With SevenNet-0 (machine-learned potential), we obtain for Hf2N2S (space group P-3m1) a Voigt–Reuss–Hill shear modulus of 48.98 GPa, an aggregate Young's modulus Y (VRH) of 133.3 GPa, an elastic modulus C11 of 255.8 GPa, an elastic modulus C12 of 144.2 GPa, an elastic modulus C13 of 106.1 GPa and an elastic modulus C33 of 226.9 GPa.
With LDA, we obtain for SSeTi (space group P3m1) a cell volume per atom of 18.8 Å^3/atom.
Calculations on GeNi3PtSi3 (space group Pm) (uniaxial strain ε = +2% along [100]) with PET-OMAD-S (machine-learned potential) yield a cell volume per atom of 13.0 Å^3/atom.
Calculations on BrPb2Sb (space group P3m1) (under biaxial strain of +1.5% in the (0001) plane) with r2SCAN yield a cell volume per atom of 39.1 Å^3/atom.
With SevenNet-0 (machine-learned potential), we obtain for K2TaBiS6 (space group P4/mmm) an elastic modulus C44 of 10.05 GPa.
With PET-OMat-S (machine-learned potential), we obtain for Fe2MnNi5Pd4 (space group P4mm) an elastic modulus C44 of 111.0 GPa, a Poisson's ratio (Voigt–Reuss–Hill average) of 0.234, an isotropic aggregate VP of 4.898 km s⁻¹, an aggregate shear-wave velocity VS of 2.887 km s⁻¹ and a Debye temperature (elastic) of 407.3 K.
Calculations on rock-salt CrN (space group Fm-3m) with PW91 (remark: not the ground state) yield a cell volume per atom of 9.1 Å^3/atom. Measurements on it find a volume of 8.92 Å³/atom (diffraction).
Calculations on GaN3Sc2 (space group P-3m1) (fixed Sc2InN3 cell) with PBEsol yield a static relative permittivity of 94.2.
With PET-OMAD-S (machine-learned potential), we obtain for HfO6Pb2Ta (space group P4/mmm) (under biaxial strain of -1% in the (001) plane) a ΔE vs. the undeformed cell of 3.339 meV atom⁻¹ and an average in-plane stress (tensile positive) of -4.038 GPa.
Calculations on Cd3HgSTe3 (space group Ima2) with revPBE+D3 yield a hole conductivity effective mass (directional harmonic mean) of 0.233 m_0.
Calculations on L21 FeRu2Sn with MACE-MPA-0 (machine-learned potential) yield a cell volume per atom of 15.2 Å^3/atom. Experiment gives it a volume of 14.91 Å³/atom (diffraction).
Calculations on AuInTe2 (space group P-6m2) (under 1 GPa) with PBE+D4 yield a cell volume per atom of 32.4 Å^3/atom.
Calculations on B2 PtAl (space group Pm-3m) with PBE yield an a of 3.090 angstrom, a density of 12.50 g/cm3, an average nearest-neighbor distance of 2.676 angstrom, a minimum distance from Pt to its nearest neighbors of 2.676 angstrom and a maximum first-shell Pt–neighbour separation r_max of 2.676 angstrom. Experiment gives PtAl (P213) a density of 12.8 g/cm³ (X-ray).
Calculations on GeHfO6Sr2 (space group Fm-3m) with PBE yield a cell volume per atom of 12.7 Å^3/atom.
With r²SCAN+rVV10, we obtain for löllingite-type ruthenium diarsenide a calculated minimum direct band gap of 0.946 eV.
Calculations on wurtzite indium nitride (space group P6_3mc) with TPSS yield a cell volume per atom of 16.0 Å^3/atom. Experiment gives it a volume of 15.39 Å³/atom (diffraction).
With WC, we obtain for CrMoN4W2 (space group P-3m1) (uniaxial strain ε = +1.5% along [11-20]) (remark: doubtful) an average DOS within approximately ±0.2 eV of the Fermi level of 0.458 states/eV per atom.
With PBE, we obtain for Ir2Co5Ni (space group C2/m) a magnetic moment per atom of 1.15 μ_B/atom.
Calculations on Al2NP (space group P3m1) with PET-OMAD-S+D3(BJ) (machine-learned potential) yield a wavenumber of the lowest-lying optical phonon at the Brillouin zone centre (negative if imaginary) of 82.51 cm⁻¹.
With PET-OMat-S (machine-learned potential), we obtain for AlAs2In2Sb (space group Imm2) (under biaxial strain of +1.2% in the (010) plane) a cell volume per atom of 30.2 Å^3/atom.
Calculations on AlB3N2As2 (space group Pmm2) with HSEsol yield a calculated E_gap of 0.92 eV.
With revPBE, we obtain for Al3Ga2 (space group C2/m) (under biaxial strain of -3.6% in the (001) plane) an average DOS within approximately ±0.2 eV of the Fermi level of 0.413 states/eV per atom.
Calculations on Mg3AsBi (space group Cmme) (at 1 GPa) with PBE yield a cell volume per atom of 26.6 Å^3/atom.
Calculations on TiSiO4 (titanium orthosilicate) (space group Cmmm) (under biaxial strain of +0.8% in the (010) plane) with rigid-ion Morse (force field) (remark: without LO-TO splitting) yield a maximum zone-center phonon frequency (no LO-TO splitting) of 941 cm⁻¹.